Computed values

r²SCAN predicts that Hf2RhAu3 (P4mm) has a shear modulus G of 45.8 GPa, a modulus of elasticity of 127 GPa, a Poisson ratio of 0.38, a volumetric mass density of 16.4 g/cc, a bulk modulus under hydrostatic loading of 179 GPa and a universal elastic anisotropy index of 9.8.

r2SCAN+U gives monoclinic Co3AsO8 (#12) a shear modulus G of 81.7 GPa, a modulus of elasticity of 202 GPa, a Poisson ratio of 0.24, a volumetric mass density of 5.10 g/cc, a bulk modulus under hydrostatic loading of 126 GPa and a universal elastic anisotropy index of 0.55.

r2SCAN+rVV10 predicts that HgCd3Te4 (P-43m) has a shear modulus G of 13.5 GPa, a modulus of elasticity of 36.6 GPa, a Poisson ratio of 0.36, a volumetric mass density of 6.28 g/cc, a bulk modulus under hydrostatic loading of 42.8 GPa and a universal elastic anisotropy index of 1.1.

r²SCAN gives orthorhombic ScZrRu (#63) a shear modulus G of 59.7 GPa, a modulus of elasticity of 152 GPa, a Poisson ratio of 0.27, a volumetric mass density of 6.88 g/cc, a bulk modulus under hydrostatic loading of 112 GPa and a universal elastic anisotropy index of 0.20.

r2SCAN+rVV10 predicts that Cs2ZnBr4 (Pnma) has a shear modulus G of 6.9 GPa, a modulus of elasticity of 17.8 GPa, a Poisson ratio of 0.30, a volumetric mass density of 4.20 g/cc, a bulk modulus under hydrostatic loading of 14.6 GPa and a universal elastic anisotropy index of 0.21.

r²SCAN predicts that 10H-SiC (P3m1) has a shear modulus G of 203 GPa, a modulus of elasticity of 469 GPa, a Poisson ratio of 0.16, a volumetric mass density of 3.22 g/cc, a bulk modulus under hydrostatic loading of 228 GPa and a universal elastic anisotropy index of 0.12. Experimentally, SiC (alpha, P63mc) has a shear modulus of 192 GPa (293 K). Experimentally, SiC (cubic, F-43m) has a bulk modulus of 210 GPa (polycrystal, 293 K). Experimentally, SiC (phase not stated) has a Young's modulus of 420 GPa (ceramic) and a density of 3200 kg/m³ (filament). Experimentally, SiC (α, P63mc) has a Poisson's ratio of 0.19 (ceramic).

r²SCAN gives tetragonal NbCu2Zn (#123) a shear modulus G of 50.4 GPa, a modulus of elasticity of 136 GPa, a Poisson ratio of 0.35, a volumetric mass density of 8.70 g/cc, a bulk modulus under hydrostatic loading of 152 GPa and a universal elastic anisotropy index of 2.5.

r2SCAN+rVV10 gives triclinic C18H46Cl2N2O2Si2 (#2) a shear modulus G of 5.6 GPa, a modulus of elasticity of 14.6 GPa, a Poisson ratio of 0.30, a volumetric mass density of 1.20 g/cc, a bulk modulus under hydrostatic loading of 11.5 GPa and a universal elastic anisotropy index of 1.9.

r²SCAN gives monoclinic Er2SiO5 (#14) a shear modulus G of 60.3 GPa, a modulus of elasticity of 159 GPa, a Poisson ratio of 0.32, a volumetric mass density of 7.57 g/cc, a bulk modulus under hydrostatic loading of 140 GPa and a universal elastic anisotropy index of 1.1. As measured, Er2SiO5 (C2/c) has a density of 6.8 g/cm³.

r²SCAN gives rhombohedral YCo2Cu (#160) a shear modulus G of 41.8 GPa, a modulus of elasticity of 111 GPa, a Poisson ratio of 0.33, a volumetric mass density of 6.82 g/cc, a bulk modulus under hydrostatic loading of 103 GPa and a universal elastic anisotropy index of 1.7.

r²SCAN predicts that orthorhombic PtCu2Al6 (#71) has a shear modulus G of 55.8 GPa, a modulus of elasticity of 144 GPa, a Poisson ratio of 0.29, a volumetric mass density of 5.50 g/cc, a bulk modulus under hydrostatic loading of 116 GPa and a universal elastic anisotropy index of 0.10.

r²SCAN predicts that Ta4Nb3Fe (P4/mmm) has a shear modulus G of 54.0 GPa, a modulus of elasticity of 148 GPa, a Poisson ratio of 0.37, a volumetric mass density of 12.8 g/cc, a bulk modulus under hydrostatic loading of 188 GPa and a universal elastic anisotropy index of 0.05.

r²SCAN predicts that CaTiNbIr2 (I-4m2) has a shear modulus G of 47.4 GPa, a modulus of elasticity of 128 GPa, a Poisson ratio of 0.36, a volumetric mass density of 9.38 g/cc, a bulk modulus under hydrostatic loading of 149 GPa and a universal elastic anisotropy index of 0.25.

r²SCAN gives ScTiO (P4/nmm) a shear modulus G of 75.4 GPa, a modulus of elasticity of 193 GPa, a Poisson ratio of 0.28, a volumetric mass density of 4.51 g/cc, a bulk modulus under hydrostatic loading of 148 GPa and a universal elastic anisotropy index of 0.49.

r²SCAN gives BaCa(CO3)2 (P21/m) a shear modulus G of 29.8 GPa, a modulus of elasticity of 77.3 GPa, a Poisson ratio of 0.30, a volumetric mass density of 3.70 g/cc, a bulk modulus under hydrostatic loading of 60.4 GPa and a universal elastic anisotropy index of 1.3. Experimentally, BaCa(CO3)2 (P21/m) has a density of 3.65 g/cm³ (barytocalcite, calculated from X-ray cell) and a bulk modulus of 57 GPa (barytocalcite, monoclinic, single crystal, 300 K, high-pressure single-crystal and powder XRD).

r2SCAN+U predicts that FeOF (Pnma) has a shear modulus G of 38.6 GPa, a modulus of elasticity of 103 GPa, a Poisson ratio of 0.33, a volumetric mass density of 4.18 g/cc, a bulk modulus under hydrostatic loading of 99.5 GPa and a universal elastic anisotropy index of 1.5. In the lab, FeOF (rutile, P42/mnm) shows a density of 4.53 g/cm³ (directly observed density).